rutile TiO2 (P42/mnm): theory against experiment

Electronic dielectric constant. Calculations give 7.88 with BLYP, 5.99 with r²SCAN with independent particles and G0W0's gap, 6.997 with r²SCAN, 5.96 with PBE0, 8.029 with LDA, 7 with r²SCAN, on the r²SCAN+rVV10 structure, 6.99 with r²SCAN, on the r²SCAN+D4 structure, 6.01 with HSE06+D3, 6.05 with HSEsol, 7.924 with PBE, 6.99 with r²SCAN+D3, 6.24 with B3LYP, 6.01 with HSE06 and 7.957 with PBEsol. In the lab it is 7.37 (rutile, weighted mean over directions), 7 (rutile, single crystal, direction not clearly stated) and 6.34 (average over crystal directions).

Cohesive energy. Calculations give 6.36 eV/atom with RPA, on the r²SCAN structure, 6.52 eV/atom with diffusion Monte Carlo, on the r²SCAN structure, 6.86 eV/atom with PBE, 6.91 eV/atom with r²SCAN+rVV10 and 6.77 eV/atom with r²SCAN. Measurements give 6.6 eV per atom (rutile), 458 kcal/mol, or 6.62 eV per atom (rutile) and 6.63 eV per atom (rutile).

C12. Calculations give 189.5 GPa with MACE-MPA-0+D3(BJ) (machine-learned potential), 194 GPa with vdW-DF3-opt2, 168 GPa with PET-OMat-S (machine-learned potential), 150 GPa with revPBE, 195 GPa with HSE06, 192 GPa with MS2, 177 GPa with B3LYP, 169.1 GPa with PBE, 198.2 GPa with r²SCAN, 160.3 GPa with rigid-ion Morse (force field), 222.5 GPa with LDA, 205 GPa with r²SCANh, 197.6 GPa with PBEsol and 152 GPa with BLYP. In the lab it is 180.8 GPa (rutile, single crystal).